Simulation summary

Ga3Al3N2P4 in Cm
functional: PET-OMat-S (machine-learned potential)
E_form: -0.42 eV atom⁻¹

YRe2SiC in Cmcm, orthorhombic
functional: PBE
volume: 15.7 Å³/atom

Ga3AsSb2 in Cm, monoclinic
functional: PBE
lattice parameter a: 7.421 Å
b-axis lattice constant: 12.86 Å
cell length c: 4.295 Å

SnSe2, sheet
functional: PBE
ionization potential: 6.05 eV

copper monoxide (CuO), (101)-oriented slab, ~8 Å thick, outermost O replaced by Se
functional: PBEsol
average DOS within approximately ±0.2 eV of the Fermi level: 0.475 states/eV per atom
spin polarization around the Fermi energy: 5.38 %
largest atomic spin magnetic moment: 0.266 Bohr magnetons

tetragonal CaTiO3 in I4/mcm
functional: SevenNet-l3i5+D3(BJ) (machine-learned potential)
volume: 11.2 Å³/atom
measured: volume = 11.76 Å³/atom (298 K, diffraction)

B2 CoGa(110) slab, slab thickness = 6.1 Å
functional: PBE
calculated electronic band gap: 0.00 eV

wurtzite ZnO in P63mc, (10-10) surface, 5.7 Å film
functional: PBEsol
ionization potential: 5.94 eV
measured: ionisation energy = 7.82 eV ((10-10) face)